- NaBiSeTe [R3m]: vdW-DF-C09 lowest zone-center optical phonon frequency (negative if imaginary) 78.57 cm-1
- YMn₂Cu [R3m]: MACE-MPA-0 (machine-learned potential) volume per atom 17.7 A^3/atom
- MgGeP₂O₈ [C2/m], -2% axial strain in the [001] direction: HSE06+BSE lowest direct exciton binding energy 0.806 eV, 589 nm refractive index with excitonic contributions included 1.789
- Lu3ScZn2In2 [I4mm]: rev-vdW-DF2 (remark: doubtful: it includes the strain energy of another functional's geometry) ΔH_mix relative to Sc₂ZnIn (P4/mmm) and Lu₂ZnIn (P4/mmm) 2.338 meV per atom
- Y2GaC [R-3m]: PET-OMat-S (machine-learned potential) (remark: without LO-TO splitting) highest optical phonon frequency at Γ 402 cm-1
- zinc(II) sulfide [P3m1], under biaxial strain of +1% in the (10-10) plane: DFT (r2SCAN) volume per atom 19.8 A^3/atom; vs experimental value: unstrained ZnS (8-layer polytype, P63mc): volume 19.71 Å³/atom (diffraction)
- RuCu [P4/mmm], lattice fixed to that of RuIr: WC density of states within about 0.2 eV of the Fermi energy 1.625 states/eV per atom, average band velocity magnitude at EF 3.167 10⁵ m/s, highest spin magnetic moment among all atomic sites 0.000 μB
- hafnium tungstate [P-3m1], under biaxial strain of +0.8% in the (0001) plane: DD-r2SCANH calculated direct band gap 6.874 eV
- Cs₂ZnGeTe₄ [I-42m]: vdW-DF-C09 volume per atom 35.5 A^3/atom
- ordered HgS₀.₈Te₀.₂ [P3m1]: Stillinger-Weber (force field) bulk modulus K 62 GPa
- ordered Sn₀.₂Ge₀.₄Si₀.₄ [Imm2]: DFT-PBEsol polycrystalline shear wave velocity 3.138 km/s, θD from elastic constants 360.4 K
- Mg₅Zr₃ [I4/mmm]: MS2 volume per atom 21.9 A^3/atom
- ordered PtIn₀.₅Ga₀.₅ [P4/mmm]: DFT-PBEsol (remark: without LO-TO splitting) highest optical phonon frequency at Γ 185 cm-1
- YScC [P2/m]: DFT (r2SCAN) lattice parameter along the a axis 5.987 Å, lattice parameter b 3.492 Å, c 6.105 Å, density ρ 3.946 g/cm³, mean nearest-neighbor separation 2.347 Å, angle between the a and c axes of the conventional cell 105.9 deg
- ordered Ge₀.₅Si₀.₅C [R3m], pressurized to 5 GPa: DFT-PBEsol (remark: doubtful: two programs disagree under PBEsol) κL perpendicular to c at room temperature 231.2 W m⁻¹ K⁻¹
- magnesium carbodiimide [Pnma], pressurized to 6 GPa: hybrid DFT (HSE06) calculated direct band gap 5.762 eV
- RhPt5 [Cmmm], +3% biaxial strain in the (010) plane: MACE-MPA-0 (machine-learned potential) (remark: without LO-TO splitting) highest optical phonon frequency at Γ 179 cm-1
- VMnIrNi [Pmmm], +1% axial strain in the [100] direction: MACE-MPA-0 (machine-learned potential) (remark: without LO-TO splitting) highest optical phonon frequency at Γ 253 cm-1
- KLi2SbS4 [I-42m], +1.5% shear strain between [110] and [001]: DFT (r2SCAN) strain energy per atom 0.274 meV per atom, shearing stress 0.240 GPa
- Fe2P2O7 [C2/m]: WC net magnetic moment μ 0.73 μB/atom
- NaBeAs [P6₃/mmc]: DFT (LDA) volume per atom 17.7 A^3/atom; vs experimental value: volume 18.85 Å³/atom (diffraction)
- SrIn₂S₂Se₂ [Cccm]: DFT-PBEsol volume per atom 26.8 A^3/atom
- Ag₂ZnSiO₄ [Pc], under biaxial strain of +1.5% in the (001) plane: PET-MAD-S 1.6 (machine-learned potential) (remark: without LO-TO splitting) highest optical phonon frequency at Γ 900 cm-1
- Y₃Ru₂Cu [P4/mmm]: DFT-PBEsol formation energy -0.28 eV atom⁻¹